Simulation summary

rev-vdW-DF2 run on rock-salt BaO (Fm-3m) finished: cell length a = 5.530 Å; vs measured: a = 5.523 Å (face-centred cubic)
r2SCAN0 run on Er-211 (BaEr2CuO5) (remark: 4f levels left out) finished: calculated bandgap = 5.3 eV
HSEsol run on Eu3Sb4S9 (Pnma) finished: mean atomic volume = 24 Å3/atom; vs measured: volume 24.77 Å³/atom (diffraction)
rev-vdW-DF2 run on zinc-blende AlP (F-43m) (remark: without LO-TO splitting) finished: maximum zone-center phonon frequency (no LO-TO splitting) = 431 cm⁻¹; vs measured: zone-centre TO phonon 54.6 meV (300 K)
HSE06 run on α-MnSO4 finished: calculated bandgap = 6.0 eV
rev-vdW-DF2 run on rhodochrosite (MnCO3) (R-3c) finished: stiffness matrix element C33 = 120 GPa, stiffness matrix element C44 = 40.6 GPa, stiffness matrix element C66 = 59.5 GPa; vs measured: C33 133 GPa (Brillouin scattering), C44 44.5 GPa (Brillouin scattering), C66 66 GPa (Brillouin scattering)
r2SCAN+rVV10 run on BaEu2ZnO5 (Pnma) finished: formation enthalpy = -2.8 eV/atom
LDA run on orthorhombic perovskite AgNbO3 (Pbcm) finished: calculated bandgap = 1.4 eV; vs measured: band gap 2.8 eV (polycrystal, UV-vis absorption)
PET-OMat, harmonic, on a structure that the potential relaxed and DFT didn't run on 1T-ZrSe2 (P-3m1) (remark: without LO-TO splitting) finished: maximum zone-center phonon frequency (no LO-TO splitting) = 241 cm⁻¹
r²SCAN run on GaV4S8 (F-43m) finished: spin magnetic moment of V = 1.16 μ_B; vs measured: GaV4S8 (R3m): ordered moment 0.3 μB (for V, the larger of two sites' moments, at 1.5 K, by neutron diffraction, on a powder)
PBE0 run on LiH (Fm-3m) finished: θ_D = 1198 K; vs measured: Debye temperature 1190 K (calorimetric, 7LiH, low-temperature value)
r2SCAN+rVV10 run on 3C-AlN finished: formation enthalpy = -1.7 eV/atom; vs measured: AlN (hexagonal, P63mc): formation enthalpy -1.65 eV/atom (298.15 K)
PBE0 run on rutile CrO2 (P42/mnm) finished: cell length a = 4.364 Å, cell length c = 2.924 Å; vs measured: a = 4.41, c = 2.91 Å (tetragonal)
HSEsol run on chalcopyrite CdSiAs2 (I-42d) finished: formation enthalpy = -0.2 eV/atom; vs measured: formation enthalpy -74.5 kJ/mol
DD-RSH-CAM run on In4Te3 (Pnnm), structure relaxed with r2SCAN+rVV10 (remark: without spin–orbit coupling, which may invert its bands) finished: calculated bandgap = 0.5 eV; vs measured: band gap 0.48 eV (In4Se3 type, orthorhombic, direct)
rVV10 run on CuSiO3·H2O (R-3) (remark: in its own antiferromagnetic order) finished: net magnetic moment μ = 0.0 Bohr magnetons per atom
LDA run on MnB4 (P2_1/c) finished: spin magnetic moment of Mn = 0.00 μ_B
PBE0 run on tetragonal KN3 (I4/mcm) finished: low-frequency dielectric constant = 6; vs measured: static permittivity 6.9
rVV10 run on CuNb3O8 (P21/c) finished: cell length a = 7.610 Å, cell length b = 5.118 Å, cell length c = 15.444 Å, angle between the a and c axes = 107.10 °; vs measured: a = 7.536 Å (powder X-ray diffraction, on the paper's own axes)
r²SCAN run on α-Sn (Fd-3m) finished: mean atomic volume = 35 Å3/atom; vs measured: volume 34.19 Å³/atom (diffraction)
HSE06 run on rutile MnF2 (P4_2/mnm) finished: stiffness matrix element C33 = 167 GPa, stiffness matrix element C44 = 29.8 GPa, stiffness matrix element C66 = 69.9 GPa; vs measured: C33 165.3 GPa (295 K, average of earlier room-temperature measurements), C44 31.85 GPa (rutile, single crystal, 300 K, ultrasonic velocity), C66 67.7 GPa (rutile, single crystal, ultrasonic light diffraction)
BLYP run on A15 V3Ir (Pm-3n) finished: v_L = 5.94 km/s, shear wave velocity = 3.23 km/s, θ_D = 441 K; vs measured: Debye temperature 460 K (A15)
r2SCAN+D3 run on K3CdB5O10 (P2_1/c) finished: cell length a = 7.506 Å, cell length b = 18.626 Å, cell length c = 8.341 Å, angle between the a and c axes = 120.82 °
vdW-DF-cx run on UN (Fm-3m) finished: net magnetic moment μ = 0.6 Bohr magnetons per atom